Simulation summary

At the DFT (LDA) level, NaCl-type GaTe shows an incompressibility of 60 GPa. When GaTe (C2/m) is measured, the bulk modulus is 36.1 GPa (high-pressure diffraction).

According to DFT (PBEsol), orthorhombic In4PAs3 in Amm2, orthorhombic has an incompressibility of 58 GPa.

According to MACE-MPA-0 (machine-learned potential), tetragonal GaHg2Ni3 in P4/mmm, tetragonal has an incompressibility of 118 GPa.

According to DFT (PBEsol), hexagonal CuAgIn2 in P-6m2, hexagonal has an incompressibility of 80 GPa.

At the GFN1-xTB (tight binding) level, Ti3CN2 in C2/m shows an incompressibility of 246 GPa.

At the SevenNet-l3i5 (machine-learned potential) level, orthorhombic IrCoMo in Imma, orthorhombic shows an incompressibility of 262 GPa.

According to PET-OMAD-S (machine-learned potential), trigonal AlGa3N4 in P3m1, trigonal has an incompressibility of 187 GPa.

At the DFT (PBE) level, tetragonal Al2NiRh in P4/mmm, tetragonal shows an incompressibility of 176 GPa.